| Crystal | Space group | Functional | Result | expt. |
|---|---|---|---|---|
| LiF | Fm-3m | r2SCAN | total (electronic + ionic) dielectric constant 8.5 | static permittivity = 8.9 (table mostly at 300 K) |
| filled skutterudite Fe4LaSb12 | - | BEEF-vdW | unit cell dimension a 9.252 angstrom | a = 9.139 Å (filled skutterudite) |
| CsCl-type CsI | Pm-3m | PBE | shear modulus (isotropic average) 5.48 GPa; Young's modulus (isotropic average) 13.9 GPa; orientation-averaged Poisson's ratio 0.266; stiffness matrix element C11 21.2 GPa; stiffness matrix element C12 4.2 GPa; stiffness matrix element C13 4.2 GPa | shear modulus = 7.28 GPa (CsCl type, 295 K, Hill average of measured single-crystal constants, ultrasonic pulse), Young's modulus = 18 GPa (cubic, 293 K, polycrystal average from single-crystal data), Poisson's ratio = 0.26 (CsCl type), C11 = 24.5 GPa (CsCl type, single crystal, 298 K), C12 = 6.61 GPa (CsCl type, single crystal, 298 K, adiabatic) |
| trirutile-type Ta2NiO6 | - | revPBE | speed of sound for longitudinal waves 5.85 km/s; transverse speed of sound 3.17 km/s; Debye temperature 453 K | - |
| tetragonal ZnF2 | - | r2SCAN+rVV10 | V/N 11.4 Å³ per atom | volume = 11.56 Å³/atom (293 K, diffraction) |
| W10O29 | P2/m | HSE06+D3 | W spin magnetic moment ms 0.00 μB | - |
| hcp Mg | - | HSEsol | bulk elastic modulus 38 GPa | bulk modulus = 35.4 GPa (300 K) |
| erbium aluminum garnet (Al5Er3O12) | - | r2SCAN+D4 | unit cell dimension a 11.905 angstrom | a = 11.993 Å (293 K, diffraction) |